First-principles data

| formula | symmetry | case | functional | mean atomic volume [Å3/atom] | lab value |
|---|---|---|---|---|---|
| Mg3Hg2Zn3S8 | P3m1 | - | PBEsol | 22.0 | - |
| CaLaZn | I4mm | under uniaxial strain of -1.6% in the [100] direction | PBEsol | 28.8 | - |
| Ca6Cd2N | Fm-3m | - | r2SCAN | 28.6 | - |
| ordered Cd0.5Hg0.5S | Pna2_1 | (001) plane strained biaxially by -1.5% | PBEsol | 24.6 | - |
| zinc blende MgSe | - | (001) plane strained biaxially by +1.5% | r2SCAN | 26.4 | - |
| SnSe | I4/m | at 1 GPa | PET-OMat-S (machine-learned potential) | 32.9 | SnSe (Fm-3m) at ambient pressure: volume 27.27 Å³/atom (diffraction) |
| RuIrNi2Al4 | Pmm2 | (001) plane strained biaxially by +0.75% | r2SCAN | 12.7 | - |
| LiLa2NbO6 | P21/c | -1.2% biaxial strain in the (001) plane | r2SCAN | 12.7 | - |